Computed values

We ran r2SCAN+DMFT on the frontier bands at 600 K, paramagnetic on perovskite CaMoO$_{3}$ (bands: r2scan, kelvin: 600) and found that its E$_{g}$ from paramagnetic frontier-band DMFT is 0.0 eV.
When SiTaTi(1 3 3) (Fddd) is calculated with r²SCAN, the specific surface energy is 2.51 J m⁻².
When Mn(1 0 0) (P4$_{1}$32) is calculated with BEEF-vdW, on RPBE's structures (remark: relaxed again to a volume 13% smaller than its try's), the BEEF-vdW hydrogen adsorption energy E$_{ads}$ is -0.57 eV, the BEEF-vdW nitrogen adsorption energy E$_{ads}$ is -1.47 eV and the ΔE_H* − ΔE_N* from BEEF-vdW is 0.89 eV.
We ran HSE on CuKPdSe$_{5}$ (P2$_{1}$/m) and found that its calculated smallest direct band-gap energy E$_{g}$,dir is 1.89 eV and its calculated E$_{g}$^SOC is 1.78 eV.
When Al2SnTe (I-42d) is calculated with HSE, the calculated smallest direct band-gap energy E$_{g}$,dir is 1.72 eV and the calculated E$_{g}$^SOC is 1.47 eV.
We ran r²SCAN on Fe$_{12}$Tc (R$\bar{3}$) and found that its maximum on-site magnetic moment is 2.81 μB, its saturation magnetisation μ_0M_s is 2.34 T, its magnitude of the spin polarisation P at the Fermi energy is 29 % and its energetic preference for ferromagnetism over the lowest-lying alternative ordering is 132 meV per magnetic atom.
We ran r²SCAN on CsHf$_{2}$O$_{12}$P$_{3}$ (R$\bar{3}$c) and found that its density ρ is 4.86 g/cm^3, its formation energy ΔE$_{cp}$ relative to the most competing phases is -44 meV/atom and its atomisation energy per atom is 6.20 eV atom⁻¹. When it is measured, the density is 4.87 g/cm³ (single crystal, directly measured density).
We ran r²SCAN on CoGd$_{2}$Sn$_{6}$ (Cmmm) and found that its density ρ is 8.19 g/cm^3, its formation energy ΔE$_{cp}$ relative to the most competing phases is 15 meV/atom, its atomisation energy per atom is 3.99 eV atom⁻¹ and its electronic DOS g(E$_{F}$) is 0.43 per eV per atom.
When CHf$_{2}$In MAX phase(10$\bar{1}$0) (P6$_{3}$/mmc) is calculated with r²SCAN, the work function Φ is 3.89 eV.
We ran the study of doping limits (r2SCAN, against HSE06's band edges) on AlNOZn (Pmn2$_{1}$) and found that its E$_{F}$ − E$_{V}$ at the p-type doping limit is 2.05 eV.
We ran GGA-PBEsol on CrMg$_{7}$O$_{48}$Ta$_{16}$ (Fmmm) and found that its G is 94 GPa and its Young modulus is 241 GPa.
We ran r²SCAN on Y as a dilute alloying solute in HfN$_{3}$Zr$_{2}$ (P$\bar{3}$m1) and found that its Y solution energy E$_{sol}$ is -2.76 eV, its ΔH$_{sol}$(Y) at saturation is 0.04 eV and its relaxation volume of the Y solute is 4.9 Å3.
We ran r2SCAN+rVV10 on Y6GaTe3S2 (C2/m) and found that its magnetization M is 0.00 μB/atom.
We ran r²SCAN on AgBa$_{2}$Rh(0001) (P6$_{3}$/mmc) (remark: on (0001), next to Ba and Rh) and found that its final-state energy for N$_{2}$ dissociation onto adjacent sites (r2SCAN) is 1.38 eV.
We ran HSE06, as a correction to r2SCAN+rVV10 on the (10-10) surface of wurtzite GaN (P63mc) and found that its HSE06 ionization potential of the most stable surface is 6.39 eV and its HSE06 electron affinity is 3.15 eV. When it is measured, the electron affinity is 4.06 eV ((10-10) face, scanning tunnelling spectroscopy in vacuum). When GaN (P63mc) is measured, the ionisation energy is 7.5 eV (p-type; sum of electron affinity and band gap).
When Ba3AlP3 (Cmce) is calculated with r²SCAN, the electronic contribution to the dielectric constant from r2SCAN is 7.77.
When La$_{6}$O$_{12}$Zn$_{2}$ (Cm) is calculated with HSE, the calculated smallest direct band-gap energy E$_{g}$,dir is 4.31 eV and the calculated E$_{g}$^SOC is 4.19 eV.
We ran HSE06 with spin-orbit coupling where it matters, at 300 K on CaO$_{9}$Sr$_{2}$Ti$_{3}$ (P4/mmm) (carriers: electrons) and found that its n-type DOS effective mass m$_{d}$* at the HSE06 level is 1.65 m₀.
We ran r²SCAN on Cu$_{3}$LaZn$_{2}$ (Cmcm) and found that its compression modulus is 87 GPa.
When Hf$_{3}$InTc$_{2}$ (P4/mmm) is calculated with r²SCAN, the density ρ is 12.49 g/cm^3, the formation energy ΔE$_{cp}$ relative to the most competing phases is -26 meV/atom, the atomisation energy per atom is 6.17 eV atom⁻¹ and the electronic DOS g(E$_{F}$) is 0.45 per eV per atom.
We ran r²SCAN on NbNiB (Cmcm) and found that its mean atomic volume is 11.1 Å³ per atom. As measured, NbNiB (Cmcm) has a volume of 11.41 Å³/atom (diffraction).
When the (0001) facet of laitakarite (Bi$_{4}$Se$_{3}$) is calculated with r2SCAN+rVV10, the specific surface energy is 0.21 J m⁻².
When In$_{2}$Pt$_{3}$ (P6$_{3}$/mmc) is calculated with r²SCAN, the G is 64 GPa and the Young modulus is 166 GPa.
We ran r2SCAN+rVV10 on AsCl$_{2}$Er$_{2}$ (P$\bar{3}$m1) (orbitals: As Cl Er) and found that its proportion of arsenic p states in the Fermi-level density of states of the isolated monolayer is 4 %, its Cl s contribution to the DOS at the Fermi level of the freestanding layer is 0.00 %, its proportion of chlorine p states in the Fermi-level density of states of the isolated monolayer is 7 %, its Er s contribution to the DOS at the Fermi level of the freestanding layer is 0.00 % and its Er-d fraction of N(E$_{F}$) for the isolated layer is 85 %.
When kesterite Ag$_{2}$Se$_{4}$SiZn is calculated with HSE06+D3, the heat of formation is -0.46 eV atom⁻¹.
When Ga$_{2}$Ta(1 3 1) (Cmcm) is calculated with the study of adsorption in BEEF-vdW (on RPBE's structures), the BEEF-vdW ensemble uncertainty in the H adsorption energy is 0.06 eV.
When the (310) surface of Ti3Zn2O (P4132) is calculated with r²SCAN, the work function Φ is 3.87 eV.
We ran r²SCAN on CeMg2Rh3 (P-3m1) and found that its G is 37 GPa and its Young modulus is 102 GPa.
When KBaPO4 (Pnma) is calculated with r2SCAN+rVV10, the magnetization M is 0.00 μB/atom.
We ran HSE on CaO$_{6}$SrTi$_{2}$ (Amm2) and found that its mean atomic volume is 11.8 Å³ per atom.
When CCa$_{8}$F$_{48}$Pt$_{7}$ (R$\bar{3}$) is calculated with r2SCAN0, the calculated E$_{gap}$ is 6.07 eV.
We ran r²SCAN on Hf8C5 (R-3m) and found that its heat of formation is -0.87 eV atom⁻¹.